Simulation summary

## C<sub>7</sub>H<sub>13</sub>BF<sub>3</sub>N in P2<sub>1</sub>/m
HSE06 results
calculated lowest direct bandgap: 8.25 eV
calculated band-gap energy (incl. SOC): 8.19 eV

## BrCl<sub>6</sub>RbRu in P1
HSE06 results
calculated lowest direct bandgap: 1.72 eV

## Sr2ZrVO6 in P21/c
HSE06 results
calculated lowest direct bandgap: 2.30 eV

## Br<sub>4</sub>GaIn in P2/c
HSE06 results
calculated lowest direct bandgap: 3.63 eV
calculated band-gap energy (incl. SOC): 3.53 eV

## Ba2MnSi2O7 in P42/mnm
HSE06 results
calculated lowest direct bandgap: 4.55 eV

## CsCuHgS<sub>2</sub> in P2/c
r2SCAN+rVV10 results
calculated lowest direct bandgap: 2.15 eV
calculated band-gap energy (incl. SOC): 1.81 eV

## C<sub>3</sub>H<sub>7</sub>N<sub>4</sub>Cl in C2/c
HSE06 results
calculated lowest direct bandgap: 5.54 eV
calculated band-gap energy (incl. SOC): 5.37 eV

## CuAu-ordered InGaP2 in P-4m2
HSE06 results
calculated lowest direct bandgap: 1.76 eV
calculated band-gap energy (incl. SOC): 1.73 eV
lab value: Ga0.5In0.5P (alloy, F-43m): band gap = 1.98 eV; InGaP2 (phase not stated): band gap = 1.83 eV (p-type)

## AmKS<sub>4</sub>Si in P2<sub>1</sub>
r2SCAN+rVV10 results
calculated lowest direct bandgap: 0.43 eV
calculated band-gap energy (incl. SOC): 0.28 eV

## B<sub>3</sub>Be<sub>3</sub>F<sub>4</sub>LiO<sub>9</sub>Sr<sub>3</sub> in R3m
HSE06 results
calculated lowest direct bandgap: 6.84 eV
calculated band-gap energy (incl. SOC): 6.79 eV

## Br<sub>6</sub>RhTl in C2/m
HSE06 results
calculated lowest direct bandgap: 2.12 eV
calculated band-gap energy (incl. SOC): 2.03 eV
calculated direct band gap with SOC: 2.10 eV

## F<sub>9</sub>K<sub>5</sub>O<sub>4</sub>U<sub>2</sub> in C2/c
HSE06 results
calculated lowest direct bandgap: 5.16 eV
calculated band-gap energy (incl. SOC): 4.74 eV
calculated direct band gap with SOC: 4.74 eV

## BiInTe<sub>2</sub> in R3m
HSE06 results
calculated lowest direct bandgap: 0.34 eV
calculated band-gap energy (incl. SOC): 0.00 eV

## PbIn2O5 in Cmcm
HSE06 results
calculated lowest direct bandgap: 1.74 eV
calculated band-gap energy (incl. SOC): 1.58 eV
calculated direct band gap with SOC: 1.75 eV

## IrNiO<sub>6</sub>Sr<sub>2</sub> in P1
HSE06 results
calculated lowest direct bandgap: 1.99 eV

## CrMoS<sub>4</sub> in P-6m2
HSE06 results
calculated lowest direct bandgap: 0.59 eV

## Fr<sub>4</sub>KP<sub>4</sub> in Cm
HSE06 results
calculated lowest direct bandgap: 0.77 eV

## Ag<sub>2</sub>Cs<sub>3</sub>O<sub>4</sub> in Cmcm
r2SCAN results
calculated lowest direct bandgap: 0.88 eV

## Cl<sub>6</sub>Na<sub>2</sub>TlV in P1
HSE06 results
calculated lowest direct bandgap: 2.72 eV
calculated band-gap energy (incl. SOC): 2.61 eV

## Cl<sub>6</sub>CoCsY in C2
HSE06 results
calculated lowest direct bandgap: 4.68 eV

## MgNpO<sub>6</sub>Sc in P-31c
HSE06 results
calculated lowest direct bandgap: 2.85 eV
calculated band-gap energy (incl. SOC): 2.53 eV
calculated direct band gap with SOC: 2.53 eV

## Cr<sub>2</sub>CsGaO<sub>8</sub> in P-3m1
HSE06 results
calculated lowest direct bandgap: 3.93 eV
calculated band-gap energy (incl. SOC): 3.87 eV

## CuFSSr in P4/nmm
HSE06 results
calculated lowest direct bandgap: 2.88 eV
calculated band-gap energy (incl. SOC): 2.86 eV
lab value: band gap = 3.1 eV

## AmLi<sub>3</sub>O<sub>4</sub> in I4/mmm
HSE06 results
calculated lowest direct bandgap: 3.16 eV